Computed values

Formula  Space group  System  Functional  Result  observed
ordered Mg0.5Cd0.5Se  R3m  -  B3PW91  calculated smallest direct gap 2.531 eV  -
C12H9NOS2  P21/c  at 1 GPa  DD-r2SCANH  calculated smallest direct gap 4.371 eV  -
LaScAl2O6  P4/mmm  +2.25% [100]/[001] shear strain  GW (G0W0@PBE)  calculated smallest direct gap 3.836 eV  -
KNbO3  Pm-3m  -0.5% uniaxial strain along [001]  PBEsol  calculated smallest direct gap 2.153 eV  -
MgZn2O3  P-3m1  (0001)-plane biaxial strain: +0.8%  HSE06  calculated smallest direct gap 3.278 eV; energy relative to the unstrained cell 1.307 meV/atom; mean in-plane stress, positive in tension 2.934 GPa  MgZn2O3 (alloy, P63mc): band gap = 3.99 eV (film, optical transmission)
Y3Ga3In2N8  P2/m  -  r²SCAN  calculated smallest direct gap 1.689 eV  -
Cd3S2Se  P63mc  -  revTPSS  calculated smallest direct gap 0.957 eV  -
Rb2Ag2HfSe4  C222  -  HSE06  calculated smallest direct gap 3.040 eV  -
WSe2 (tungsten diselenide)  P-6m2  P = 8 GPa  HSE06  calculated smallest direct gap 2.325 eV  WSe2 (P63/mmc) at ambient pressure: smallest direct gap = 1.62 eV (spectroscopic ellipsometry)
chalcopyrite magnesium germanium phosphide  -  (001)-plane biaxial strain: +1%  HSE12  calculated smallest direct gap 2.243 eV; median energy of the optical transitions 5.330 eV  unstrained MgGeP2 (sphalerite, F-43m): band gap = 2.0 eV
Ba2N6IBr  Pm  -  HSE06  calculated smallest direct gap 4.595 eV  -
ordered SnTe0.25S1.75  P3m1  +3% (0001) biaxial strain, out-of-plane dimension fixed  r2SCAN+D3(BJ)  calculated smallest direct gap 1.257 eV  -